When TaSTe (space group R3m) is calculated with PBE+D3(BJ), the cell parameter a is 3.469 Å, the unit cell dimension c is 19.20 Å, the density ρ is 8.483 g cm⁻³, the avg. NN distance r_NN is 2.576 Å and the mean spacing of neighbouring layers is 6.398 Å. We ran PBE on neutral S_Cd (site 3 of 3) in MgCd3Zn2S6 (space group P1) (calculated in a cell of 24 atoms) and found that its net spin magnetisation per cell is 1.997 Bohr magnetons and its maximum spin magnetic moment on a single atom is 0.594 Bohr magnetons. When the (100) surface of BaAg2As2 (space group I4/mmm) (9.0-Å-thick slab) is calculated with PBE, the E_vac − E_F is 3.08 eV. When CdZnCl4 (space group C2/m) is calculated with LDA (remark: doubtful: it includes the strain energy of another functional's geometry), the ΔE_f is -1.25 eV per atom. We ran PBE on Ge_N (site 2 of 2) in β-Si3N4 (1 out of 16) (remark: doubtful) and found that its substitution energy is 7.30 eV. When a (110) film of MgAg2La (about 10 Å thick (on the ordered crystal's own axes), with Y for the outermost La) is calculated with RPBE, the E_vac − E_F is 3.14 eV. When BaSrAg4O4 (space group I-4m2) is calculated with PBEsol (remark: doubtful: the cell and its end members may not have kept one structure), the energy relative to the composition-weighted average of BaAg2O2 and SrAg2O2 in their I41/amd forms is 5.447 meV/atom. We ran LDA on a 2D slab of WSSe (space group R3m) (number of layers: 2) and found that its directional harmonic mean hole mass ⟨1/m_h*⟩⁻¹ is 1.042 mₑ. When RbLuOS (space group R3m) is calculated with PBEsol, the electron effective mass is 0.34 mₑ. When InGaSe2 (space group R3m) is calculated with PET-OMAD-S+D3(BJ) (machine-learned potential), the incompressibility is 36 GPa. When the (001) surface of K2MgH2F2 (space group I4/mmm) (19.9 Å film) is calculated with PBEsol, the film thickness measured between the outermost atomic centers is 17.39 Å and the separation of the closest pair of atoms is 1.996 Å. When the (10-10) surface of CdCoO2 (space group R-3m) (5.3 Å film) is calculated with PBEsol, the net spin moment is 0.60 μB per atom. We ran r2SCAN+D3(BJ) on a sheet of WMoSe4 (space group Pmmn) (2 layers) and found that its cleavage energy is 0.47 J m⁻². We ran LDA on the (11-20) surface of trigonal BaSi2 (10.1-Å-thick slab) (remark: doubtful: it includes the strain energy of another functional's geometry) and found that its surface formation energy is 0.66 J m⁻². When YMn6Sn2Ge4 (space group P-6m2) is calculated with PBE, the density of electronic states g(E) within roughly 0.4 eV on either side of the Fermi level is 0.554 states/eV per atom, the spin polarization near the Fermi level is -0.66 %, the maximum spin magnetic moment on a single atom is 2.188 Bohr magnetons and the energy relative to the composition-weighted average of YMn6Sn6 and YMn6Ge6 in their P6/mmm forms is 65.89 meV/atom. We ran r2SCAN on the (001) surface of AlCu (space group C2/m) (21.6-Å-thick slab) and found that its E_vac − E_F is 4.49 eV. We ran EAM (force field) on the (100) surface of CoNiAl2 (space group P21) (9.1 Å film) and found that its surface formation energy is 2.50 J m⁻². We ran PBE on neutral O_i in fcc In (calculated in a cell of 27 atoms) and found that its density of electronic states g(E) within roughly 0.4 eV on either side of the Fermi level is 0.464 states/eV per atom. When a (010)-cut slab of FeNiB2 (slab thickness of about 9 Å, indexed in the ordered cell, Fe atoms nearest the surface replaced with Co) is calculated with PBE, the density of electronic states g(E) within roughly 0.2 eV on either side of the Fermi level is 0.488 states/eV per atom. When W4Cr (space group R-3m) is calculated with PET-OMat-S (machine-learned potential), the incompressibility is 275 GPa. We ran PBE on a neutral W vacancy (site 1 of 2) in WMoN2 (space group P3m1) (32-atom cell, from the pure elements) and found that its E_f is 0.08 eV. When the (001) surface of TiO2-II (space group Pbcn) (7.3-Å-thick slab) is calculated with PBEsol, the ionization potential (IP) is 6.67 eV. Measurements on TiO2 (P42/mnm) find an ionisation energy of 7.36 eV (single crystal, (001) face, photoelectron spectroscopy). When K_La in LaVGe3 (space group P63/mmc) (1 out of 6) is calculated with r2SCAN, the density of electronic states g(E) within roughly 0.4 eV on either side of the Fermi level is 0.421 states/eV per atom. We ran r2SCAN+rVV10 on a 2D slab of Sn2GeZnO4 (space group Pm) (1 monolayer) (remark: doubtful) and found that its ionization potential (IP) is 5.14 eV.